{"compound": "Tl2NbO3F", "space_group": "I4mm, no. 107", "method": "DFT-HSE06", "remark": "doubtful: the k-points may have missed a band edge, or a crossing of bands", "calculated band gap [eV]": 2.92}
{"compound": "Ba2ZnAsBi", "space_group": "P21/m, no. 11", "method": "B1WC", "calculated band gap [eV]": 0.94}
{"compound": "Rb2CaZn2S4", "space_group": "C2/m, no. 12", "method": "DFT (LDA)", "calculated band gap [eV]": 2.19}
{"compound": "GeSb6S10", "space_group": "R-3m, no. 166", "system": "+1.5% biaxial strain in the (0001) plane", "method": "DFT-HSE06", "calculated band gap [eV]": 0.76}
{"compound": "Cu4Zn2SnGeSe8", "space_group": "C2, no. 5", "system": "at 1 GPa", "method": "DFT-HSE06", "calculated band gap [eV]": 1.05}
{"compound": "wurtzite indium antimonide", "system": "+2.4% uniaxial strain along [0001]", "method": "HSE12s", "calculated band gap [eV]": 0.24, "measured": "unstrained InSb (ZnS type, F-43m): band gap 0.17 eV (298 K)"}
{"compound": "Mn2Ni4SiGe", "space_group": "P4/mmm", "method": "MS0", "calculated band gap [eV]": 0.00}
{"compound": "Zn2PN3", "space_group": "Cmc21", "system": "+2.4% uniaxial strain along [100], other dimensions held", "method": "DD-r²SCANH", "calculated band gap [eV]": 4.48, "measured": "unstrained Zn2PN3 (Cmc21): band gap 3.7 eV (powder, diffuse reflectance)"}
{"compound": "Zr3AlN", "space_group": "Cmcm", "system": "+3% uniaxial strain along [010], other dimensions held", "method": "DFT-PBEsol", "calculated band gap [eV]": 0.00}
{"compound": "Co2Cu2Ni", "space_group": "P-1, no. 2", "method": "PBEsol+DMFT", "calculated band gap [eV]": 0.00}
{"compound": "C12H12Cl4AuN2", "space_group": "P-1, no. 2", "system": "at 0.5 GPa", "method": "HSE06+D3(BJ)", "calculated band gap [eV]": 0.00}
{"compound": "strontium hafnate", "space_group": "P63/mmc, no. 194", "method": "vdW-DF-cx", "calculated band gap [eV]": 3.66, "measured": "SrHfO3 (cubic perovskite, Pm-3m): band gap 6.1 eV"}